Simulation summary

- monoclinic Sc₂Ga₂AlN₅ (No. 12), neutral point defect Sc_Ga, supercell of 30 atoms: HSE06 computed width of the largest electronic gap close to EF 2.557 eV, computed highest occupied to lowest unoccupied eigenvalue gap 2.557 eV
- trigonal LiNbO₃, point defect Rh_Nb, 1 out of 8: HSE06 computed width of the largest electronic gap close to EF 1.485 eV, computed highest occupied to lowest unoccupied eigenvalue gap 1.437 eV, total spin magnetic moment of the cell 2 μB, maximum local spin moment 1.101 μB; vs expt.: undoped LiNbO3 (R3c): optical gap = 3.68 eV (direct, stoichiometric composition)
- orthorhombic LuInO₃ (No. 62): r2SCAN computed width of the largest electronic gap close to EF 3.228 eV, computed highest occupied to lowest unoccupied eigenvalue gap 3.228 eV
- orthorhombic SiO₂ (No. 72), point defect Se_O (site 1 of 2), x_Se = 2.08%: HISS (remark: doubtful: the cell isn't fully relaxed) computed width of the largest electronic gap close to EF 6.209 eV, computed highest occupied to lowest unoccupied eigenvalue gap 6.209 eV; vs expt.: undoped SiO2 (phase not stated): band gap = 9.0 eV (indirect)
- monoclinic ZrO₂, point defect Sn_Zr, 1 out of 8: HISS computed width of the largest electronic gap close to EF 5.965 eV, computed highest occupied to lowest unoccupied eigenvalue gap 5.965 eV; vs expt.: undoped ZrO2 (P21/c): band gap = 5.5 eV
- rhombohedral GaAlAsSb (No. 160), point defect Zn_Ga (next to 4 As), 1 out of 8: r2SCAN computed width of the largest electronic gap close to EF 0.489 eV, computed highest occupied to lowest unoccupied eigenvalue gap 0.000 eV
- CsAlTe2 (I4/mcm), Si substituting for Al, 1 in 8: HSE06 computed width of the largest electronic gap close to EF 1.393 eV, computed highest occupied to lowest unoccupied eigenvalue gap 0.541 eV, total spin magnetic moment of the cell 1 μB, maximum local spin moment 0.136 μB
- cubic Zn₄P₆N₁₂O (No. 217), point defect Ga_Zn, 1 out of 8: GAM computed width of the largest electronic gap close to EF 1.739 eV, computed highest occupied to lowest unoccupied eigenvalue gap 0.746 eV